{"compound": "monoclinic ZrF₄(001) surface", "space_group": "P2₁/c", "system": "film 3.8 angstroms in thickness", "method": "WC", "calculated Eg (direct) [eV]": 4.877}
{"compound": "orthorhombic CdTe(001) surface", "space_group": "Pnma", "system": "film 7.7 angstroms in thickness", "experiment": "bulk CdTe (sphalerite, F-43m): band gap 1.5 eV (at Γ)", "method": "DFT-HSE06", "remark": "doubtful: the cells may differ in a second way, such as a distortion that only some of them made, so their differences needn't come from the stated change", "calculated Eg (direct) [eV]": 2.216}
{"compound": "triclinic PdSe₆I₂", "space_group": "P-1", "system": "two-dimensional structure, 4-layer", "method": "r2SCAN+D3(BJ)-ATM", "calculated Eg (direct) [eV]": 0.900}
{"compound": "TlF3", "space_group": "Pnma", "system": "(010) surface, 7.1 Å film", "method": "DFT-HSE06", "calculated Eg (direct) [eV]": 3.835}
{"compound": "trigonal AlInSbAs(11-20) surface", "space_group": "P3m1", "system": "film 8.6 angstroms in thickness", "method": "HISS", "calculated Eg (direct) [eV]": 2.041}
{"compound": "tetragonal PdCaBN(100) surface", "space_group": "P4/nmm", "system": "film 9.3 angstroms in thickness", "method": "HISS", "calculated Eg (direct) [eV]": 0.562}
{"compound": "hexagonal ZnKP", "space_group": "P6₃/mmc", "method": "DFT-r2SCAN", "calculated Eg (direct) [eV]": 1.357}
{"compound": "monoclinic CdSbO₂Cl(010) surface", "space_group": "P2₁/m", "system": "film 12.0 angstroms in thickness", "method": "DFT-PBEsol", "calculated Eg (direct) [eV]": 2.519}
{"compound": "monoclinic SnHf₂S₄Se₂", "space_group": "Cm", "system": "two-dimensional structure, 2-layer", "method": "sX-LDA", "calculated Eg (direct) [eV]": 1.625}
{"compound": "trigonal ScTeI", "space_group": "P3m1", "system": "two-dimensional structure, 1 ML", "method": "rVV10", "calculated Eg (direct) [eV]": 1.714}
{"compound": "cubic BiAuSr₂(110) surface", "space_group": "Fm-3m", "system": "film 8.3 angstroms in thickness", "method": "HSE12s", "remark": "doubtful: the gap is so narrow that the bands may be crossed or inverted", "calculated Eg (direct) [eV]": 0.219}
{"compound": "tetragonal CdNaPS₄(100) surface", "space_group": "I-4", "system": "film 9.6 angstroms in thickness", "method": "HSEsol", "calculated Eg (direct) [eV]": 3.584}
{"compound": "tetragonal BiSrCs(101) surface", "space_group": "P4/nmm", "system": "film 9.6 angstroms in thickness", "method": "DFT-HSE06", "calculated Eg (direct) [eV]": 1.251}
{"compound": "wurtzite-stannite ZnAg₂GeS₄(010) surface", "system": "film 13.9 angstroms in thickness", "experiment": "bulk ZnAg2GeS4 (tetragonal, I-42m): band gap 2.5 eV", "method": "HSE03", "calculated Eg (direct) [eV]": 1.944}
{"compound": "trigonal Al₂GaN₃(10-10) surface", "space_group": "P31m", "system": "film 14.1 angstroms in thickness", "experiment": "Al2GaN3 (alloy, P63mc): band gap 4.87 eV (film, optical transmittance and reflectance)", "method": "EV93", "calculated Eg (direct) [eV]": 2.851}
{"compound": "AlNbO4", "space_group": "P2/c", "system": "(001) surface, 7.3 Å film", "method": "DFT-HSE06", "calculated Eg (direct) [eV]": 4.277}
{"compound": "rhombohedral HgCd₄STe₄(11-20) surface", "space_group": "R3m", "system": "film 6.8 angstroms in thickness", "method": "DFT-HSE06", "calculated Eg (direct) [eV]": 2.036}
{"compound": "trigonal AlGa₃PAs₃(11-20) surface", "space_group": "P3m1", "system": "film 4.0 angstroms in thickness", "method": "DFT-r2SCAN", "calculated Eg (direct) [eV]": 2.244}
{"compound": "tetragonal TaFr₂OCl₅(100) surface", "space_group": "I4mm", "system": "film 14.2 angstroms in thickness", "method": "r2SCAN+D3(BJ)-ATM", "calculated Eg (direct) [eV]": 3.146}
{"compound": "tetragonal AuAgCs₂Cl₂Br₄", "space_group": "I4/mmm", "method": "r2SCAN+D3(BJ)+SOC", "calculated Eg (direct) [eV]": 1.030}
{"compound": "monoclinic Sn₃HfS₅Se₃", "space_group": "Pm", "system": "two-dimensional structure, 1 ML", "method": "HSE06+D3", "calculated Eg (direct) [eV]": 1.706}
{"compound": "CdBr2", "space_group": "R-3m", "method": "optB86b-vdW", "calculated Eg (direct) [eV]": 2.778}
{"compound": "hexagonal NaGeP", "space_group": "P6₃mc", "method": "HISS", "calculated Eg (direct) [eV]": 2.269}
{"compound": "tetragonal NbCs₂SeCl₅(100) surface", "space_group": "I4mm", "system": "film 3.6 angstroms in thickness", "method": "HSE12", "calculated Eg (direct) [eV]": 3.318}
{"compound": "monoclinic Cd₅S₂Se₂Te", "space_group": "Cm", "method": "r2SCAN+SOC", "calculated Eg (direct) [eV]": 0.744}
{"compound": "tetragonal Sc₂KRbAs₂O", "space_group": "I4mm", "method": "HSE12s", "calculated Eg (direct) [eV]": 0.929, "directionally averaged hole effective mass (harmonic mean) [m₀]": 0.873}
{"compound": "Ge8S3Se3Te2", "space_group": "Cm", "method": "HISS", "calculated Eg (direct) [eV]": 1.693}
{"compound": "tetragonal SnMg₂SiAs₄(100) surface", "space_group": "I-4", "system": "film 15.0 angstroms in thickness", "method": "HISS", "calculated Eg (direct) [eV]": 1.805}
{"compound": "orthorhombic Al₂InAsSb₂", "space_group": "Imm2", "method": "DFT-HSE06", "calculated Eg (direct) [eV]": 1.470, "directionally averaged hole effective mass (harmonic mean) [m₀]": 0.192}
{"compound": "monoclinic TiHf₃S₅Se₃", "space_group": "Cm", "system": "two-dimensional structure, 1 ML", "method": "HSEsol", "calculated Eg (direct) [eV]": 1.207}
{"compound": "monoclinic Y₄N₂S₂Se(010) surface", "space_group": "C2/m", "system": "film 7.6 angstroms in thickness", "method": "DFT-r2SCAN", "calculated Eg (direct) [eV]": 2.043}
{"compound": "tetragonal AgK₄Cl₅(100) surface", "space_group": "I4", "system": "film 19.1 angstroms in thickness", "method": "N12-SX", "calculated Eg (direct) [eV]": 4.554}